Calculated properties

Cu<sub>8</sub>Ge [I4/mmm] (at 5 GPa) was studied in PET-MAD-S 1.6 (machine-learned potential), where its mean atomic volume equals 11 Å3/atom.
Within rev-vdW-DF2, anorpiment (As2S3) [P-1] is found to have a mean atomic volume of 24 Å3/atom. Experiment gives it a volume of 24.42 Å³/atom (diffraction).
Within HSE06+D3, urea (CH<sub>4</sub>N<sub>2</sub>O) [P-42<sub>1</sub>m] (at 1 GPa) is found to have a mean atomic volume of 8 Å3/atom. In experiments on CH4N2O (P-421m) at ambient pressure, the volume is 9.11 Å³/atom (293 K, diffraction).
Within r2SCAN meta-GGA, RuIn<sub>3</sub> [P4<sub>2</sub>/mnm] (+0.75% biaxial strain in the (110) plane) is found to have a mean atomic volume of 23 Å3/atom.
Zr<sub>12</sub>AlGaO<sub>2</sub> [R-3] (+1% biaxial strain in the (0001) plane) was studied in DFT (PBEsol), where its mean atomic volume equals 19 Å3/atom.
Ce<sub>2</sub>HfO<sub>6</sub> [P-3m1] (-1% uniaxial strain along [0001]) was studied in DFT (PBEsol), where its mean atomic volume equals 12 Å3/atom.
Within optPBE-vdW, hexagonal Ta<sub>2</sub>N [P-31m] is found to have a mean atomic volume of 14 Å3/atom.
Within BEEF-vdW, Ba<sub>2</sub>RhPdSn<sub>4</sub> [Amm2] (at 6 GPa) is found to have a mean atomic volume of 25 Å3/atom.
Na3AuTe2 [I4132] (+1.2% uniaxial strain along [111]) was studied in DFT (PBEsol), where its mean atomic volume equals 30 Å3/atom.
Within EAM (force field), Mo4Al3 [Fmmm] (remark: doubtful: it relaxed to a cell whose proportions differ from the given one's by over 8%) is found to have a mean atomic volume of 17 Å3/atom.
Within Stillinger-Weber (force field), Hg<sub>6</sub>S<sub>4</sub>SeTe [P3m1] (-3% uniaxial strain along [11-20]) is found to have a mean atomic volume of 27 Å3/atom.
Within DFT (PBEsol), Cs<sub>6</sub>O<sub>2</sub>ClBr [Cmmm] is found to have a mean atomic volume of 36 Å3/atom.
ZnP<sub>2</sub> [R3m] (+0.5% biaxial strain in the (11-20) plane) was studied in r2SCAN meta-GGA, where its mean atomic volume equals 16 Å3/atom. Measurements on unstrained ZnP2 (P43212) find a volume of 19.82 Å³/atom (diffraction).
Within DFT (PBEsol), HgAl<sub>2</sub>Po<sub>4</sub> [I-4] (+2% biaxial strain in the (001) plane) is found to have a mean atomic volume of 35 Å3/atom.
Y<sub>2</sub>AuPt<sub>3</sub> [P4mm] was studied in r2SCAN meta-GGA, where its mean atomic volume equals 20 Å3/atom.
Within DFT (PBEsol), AgCu<sub>4</sub>NiSn<sub>2</sub> [Pmm2] (-3% uniaxial strain along [010]) is found to have a mean atomic volume of 14 Å3/atom.
Within HISS, Y<sub>2</sub>CoIr<sub>2</sub>Au [C2/m] is found to have a mean atomic volume of 18 Å3/atom.
Within r2SCAN meta-GGA, MgSiS<sub>3</sub> [C2/c] is found to have a mean atomic volume of 20 Å3/atom.
Within DFT (PBEsol), ThCuPO [P4/nmm] (+2% biaxial strain in the (110) plane) is found to have a mean atomic volume of 16 Å3/atom.
L1₁-ordered PtCu (+1.6% biaxial strain in the (10-10) plane) was studied in EAM (force field), where its mean atomic volume equals 13 Å3/atom.
Within DFT (PBEsol), NbVMo<sub>4</sub> [P2<sub>1</sub>/m] (-1.2% biaxial strain in the (001) plane) is found to have a mean atomic volume of 15 Å3/atom.
Within BLYP, LaSnO [P4/nmm] is found to have a mean atomic volume of 25 Å3/atom.
Cs2PoI6 [Fm-3m] was studied in optB88-vdW, where its mean atomic volume equals 47 Å3/atom. As measured, Cs2PoI6 (Fm-3m) has a volume of 45.52 Å³/atom (diffraction).
Within PBEsol+D3, MgBi<sub>2</sub>O<sub>6</sub> [P-31m] is found to have a mean atomic volume of 13 Å3/atom.